## tetragonal zirconia, -3% biaxial strain in the (100) plane
PBE results
mean high-frequency relative permittivity: 5.564
isotropically averaged refractive index n(λ → ∞): 2.359
expt.: ZrO2 (tetragonal, P42/nmc): refractive index 2.05 (film, visible region, approximate); unstrained ZrO2 (tetragonal, P42/nmc): electronic permittivity 4.9 (average over directions)

## cubic gallium phosphide [F-43m], on the lattice of GaAs
PBE+D3(BJ) results
remark: doubtful
mean high-frequency relative permittivity: 12.39
isotropically averaged refractive index n(λ → ∞): 3.520
expt.: unstrained GaP (F-43m): electronic permittivity 9.084 (single crystal), refractive index 3.45 (300 K)

## wurtzite zinc selenide, +1.5% biaxial strain in the (0001) plane
PBEsol results
remark: doubtful
mean high-frequency relative permittivity: 7.297
isotropically averaged refractive index n(λ → ∞): 2.701
expt.: unstrained ZnSe (F-43m): electronic permittivity 6.2, refractive index 2.42 (mid-infrared)

## tetragonal AgF2Li [I-42d]
PBE+D3(BJ) results
mean high-frequency relative permittivity: 2.763
isotropically averaged refractive index n(λ → ∞): 1.662

## rhombohedral Cl2ILi [R-3m]
LDA results
mean high-frequency relative permittivity: 3.417
isotropically averaged refractive index n(λ → ∞): 1.849

## CsCl-type rubidium iodide [Pm-3m]
PBE results
mean high-frequency relative permittivity: 3.142
expt.: RbI (NaCl type, Fm-3m): electronic permittivity 2.63

## Li2HSCl [Imma]
PBEsol results
mean high-frequency relative permittivity: 2.740
isotropically averaged refractive index n(λ → ∞): 1.655

## AsNbO4 [Cmmm]
PBEsol results
remark: doubtful
mean high-frequency relative permittivity: 15.71

## LiCuS [P63/mmc], +3% biaxial strain in the (0001) plane, other dimensions held
r2SCAN results
remark: doubtful
mean high-frequency relative permittivity: 7.227
isotropically averaged refractive index n(λ → ∞): 2.688

## trigonal InN3Sc2 [P-3m1], -2% uniaxial strain along [0001]
r2SCAN+D3(BJ) results
mean high-frequency relative permittivity: 8.350
isotropically averaged refractive index n(λ → ∞): 2.890
double refraction (ne − no): -0.084

## B3 aluminum arsenide, at 3 GPa
LDA results
mean high-frequency relative permittivity: 9.366
expt.: AlAs (F-43m) at ambient pressure: electronic permittivity 8.16 (300 K)

## rorisite (CaFCl) [P4/nmm], +3.6% biaxial strain in the (100) plane
LDA results
mean high-frequency relative permittivity: 3.042
isotropically averaged refractive index n(λ → ∞): 1.744
expt.: unstrained CaFCl (rorisite, P4/nmm): refractive index 1.668 (at 589 nm, in the basal plane)

## corundum-type indium oxide [R-3c], -2% biaxial strain in the (0001) plane
PBE results
remark: doubtful
mean high-frequency relative permittivity: 5.043
isotropically averaged refractive index n(λ → ∞): 2.246
expt.: unstrained In2O3 (Ia-3): electronic permittivity 4.5, refractive index 2.043 (single crystal, at 800 nm)

## cubic silver iodide [F-43m], started as I-4m2
PBEsol results
remark: doubtful
mean high-frequency relative permittivity: 5.547
isotropically averaged refractive index n(λ → ∞): 2.355
expt.: electronic permittivity 4.9 (zincblende), refractive index 2.22 (sphalerite, at 589 nm)

## tetragonal PbTiO3 [P4mm]
PBE results
mean high-frequency relative permittivity: 7.019
isotropically averaged refractive index n(λ → ∞): 2.649
double refraction (ne − no): -0.107
expt.: electronic permittivity 7 (300 K), refractive index 2.75 (tetragonal, at 589 nm)

## alpha-cristobalite silica [P41212], +1.5% biaxial strain in the (001) plane, other dimensions held
PBEsol results
mean high-frequency relative permittivity: 2.218
isotropically averaged refractive index n(λ → ∞): 1.489
double refraction (ne − no): -0.008
expt.: unstrained SiO2 (P41212): electronic permittivity 2.21 (in the basal plane); unstrained SiO2 (α-cristobalite, P41212): refractive index 1.484 (at 589.2 nm), size of the birefringence 0.003 (single crystal, average value for the natural mineral)

## monoclinic BeLiN [P21/c]
PBEsol results
mean high-frequency relative permittivity: 4.538
isotropically averaged refractive index n(λ → ∞): 2.130

## wurtzite cadmium sulfide, -1.2% biaxial strain in the (0001) plane
PBEsol results
remark: doubtful
mean high-frequency relative permittivity: 6.289
isotropically averaged refractive index n(λ → ∞): 2.508
expt.: unstrained CdS (P63mc): refractive index 2.44; unstrained CdS (wurtzite, P63mc): electronic permittivity 5.31

## B2 cesium chloride, +1.5% biaxial strain in the (001) plane, other dimensions held
PBE results
mean high-frequency relative permittivity: 2.690
expt.: unstrained CsCl (Pm-3m): electronic permittivity 2.6

## tetragonal AsBaMg2P [P4mm]
PBE results
remark: doubtful
mean high-frequency relative permittivity: 7.522
isotropically averaged refractive index n(λ → ∞): 2.743

## cubic perovskite barium zirconate
PBEsol results
mean high-frequency relative permittivity: 4.944
isotropically averaged refractive index n(λ → ∞): 2.224
double refraction (ne − no): 0.000
expt.: electronic permittivity 4

## Mg2CdZnO4 [P3m1], +1.2% biaxial strain in the (11-20) plane
PBE results
remark: doubtful
mean high-frequency relative permittivity: 4.407
isotropically averaged refractive index n(λ → ∞): 2.099

## trigonal ordered Ga0.5Al0.5As [P3m1]
PBE results
remark: doubtful
mean high-frequency relative permittivity: 12.24
isotropically averaged refractive index n(λ → ∞): 3.499

## B2 potassium bromide
PBEsol results
mean high-frequency relative permittivity: 2.977
isotropically averaged refractive index n(λ → ∞): 1.726
double refraction (ne − no): 0.000
expt.: KBr (Fm-3m): refractive index 1.54 (at 1550 nm); KBr (NaCl type, Fm-3m): electronic permittivity 2.33

## rhombohedral strontium zirconate [R3m]
PBEsol results
mean high-frequency relative permittivity: 4.585
isotropically averaged refractive index n(λ → ∞): 2.141
double refraction (ne − no): -0.012

## Al2AsP [P-4m2], -1.5% uniaxial strain along [001]
LDA results
remark: doubtful
mean high-frequency relative permittivity: 8.929

## mixed-valence perovskite AuCl3Cs, +2.4% uniaxial strain along [001], other dimensions held
PBEsol results
remark: doubtful
mean high-frequency relative permittivity: 11.31
isotropically averaged refractive index n(λ → ∞): 3.363

## 2H-WSe2 [P63/mmc], +3% biaxial strain in the (0001) plane, other dimensions held
PBE+D3(BJ) results
remark: doubtful
mean high-frequency relative permittivity: 13.16

## rutile germanium dioxide, started as Pnnm
PBE results
mean high-frequency relative permittivity: 4.361
isotropically averaged refractive index n(λ → ∞): 2.088
expt.: electronic permittivity 4.1 (in the basal plane), refractive index 2.05 (tetragonal, rutile)

## hexagonal C2HfSi [P63mc], on the lattice of TiSiC2
PBEsol results
remark: doubtful
mean high-frequency relative permittivity: 12.96
isotropically averaged refractive index n(λ → ∞): 3.599

## wurtzite AlSb [P63mc]
PBE results
remark: doubtful
mean high-frequency relative permittivity: 11.80
expt.: AlSb (cubic, F-43m): electronic permittivity 10.24

## trigonal ordered Mg0.25Zn0.75O [P3m1], +4.5% uniaxial strain along [0001]
PBEsol results
remark: doubtful
mean high-frequency relative permittivity: 4.629